half-Heusler CoSbTi in F-43m, (001) biaxial strain, ε = +1.2%
functional: DFT-LDA
orientationally averaged effective hole mass (harmonic average): 0.777 m_0
experiment: unstrained CoSbTi (half-Heusler C1b, F-43m): hole mass 1.9 m_e (single crystal, heavy holes, ARPES)

CHfRuW in P-6m2, in the unit cell of HfWAlC
functional: optB86b-vdW
D(E) averaged from about 0.2 eV below to about 0.2 eV above EF: 0.531 states/eV per atom

Mo2NbW in P2/m
functional: DFT (PBE)
D(E) averaged from about 0.2 eV below to about 0.2 eV above EF: 0.469 states/eV per atom
average electron speed at the Fermi level: 7.329 10⁵ m/s

cubic BAs in F-43m, -1.2% biaxial strain in the (111) plane
functional: HSE06 hybrid DFT
computed band gap: 1.83 eV
experiment: unstrained BAs (zincblende, F-43m): band gap 1.83 eV (single crystal, UV-Vis transmission)